PBE0 gives NaSr7Mg16O24 (Cm, #8) a mean atomic volume of 12.2 Å3/atom. r2SCAN gives rocksalt DyP a mean atomic volume of 22.7 Å3/atom. r2SCAN gives LiAlCl4 (P21/c) a mean atomic volume of 24.6 Å3/atom. As measured, it has a volume of 24.63 Å³/atom (diffraction). rev-vdW-DF2 gives Ta2Te3 (C2/m, #12) a mean atomic volume of 26.2 Å3/atom. When it is measured, the volume is 25.83 Å³/atom (diffraction).